Calculated properties

Na2SiTeO6 (space group P-1) was studied in r²SCAN, where its energy of formation equals -1.95 eV per atom. NaSbF4 (space group Cmm2) was studied in DD-r²SCANH with spin-orbit coupling, where its excess of the least direct gap over the band gap by DD-r2SCANH equals 0.95 eV. Measurements on BaPt (P63/mmc) find a volume of 30.01 Å³/atom (293 K, diffraction). Within r²SCAN+rVV10, BaPt (space group Pm-3m) is found to have a volume of 27.3 Å³ per atom. Pb2HgO2Cl2 (space group C2/m) was studied in HSE06+D3, where its volume equals 21.1 Å³ per atom.